## ordered Ga0.8Al0.2P0.8Sb0.2 [Imm2, no. 44], -3% equibiaxial strain in (001)
HSE results
longest P bond length in the first coordination shell: 2.370 angstrom
strain component in the direction normal to (001): 2.587 %

## Ga5AlP4Sb2 [Pmm2]
SCAN+rVV10 results
volume per atom: 23 Å^3/atom

## Ni2Ge [P63/mmc], +2% biaxial strain in the (0001) plane
r²SCAN results
remark: without LO-TO splitting
highest optical phonon frequency at Γ: 271 cm⁻¹

## Ni6Ga4AlSi [I4/mmm]
BLYP results
remark: doubtful: it includes the strain energy of another functional's geometry
formation energy from the elements: -0.2 eV per atom

## Cd4SnSe5 [I4/mmm, no. 139], under uniaxial strain of +1% in the [110] direction
GGA-PBEsol results
volume per atom: 23 Å^3/atom

## MgCu2SnSeTe3 [Cm, no. 8]
GGA-PBEsol results
remark: without LO-TO splitting
highest optical phonon frequency at Γ: 277 cm⁻¹

## Hf3SnH [Pm-3m]
GGA-PBEsol results
volume per atom: 17 Å^3/atom

## wurtzite aluminum nitride [P6_3mc, no. 186]
r²SCAN results
mean κ_lat (T = 300 K): 328.6 W/m·K
κL along the c axis at 300 K: 313.3 W/m·K
isotopically pure lattice thermal conductivity κ_pure at 300 K, averaged over x, y and z: 329.0 W/m·K
expt.: thermal conductivity = 2.85 W/(cm K) (2H), thermal conductivity = 285 W/(m K) (295 K)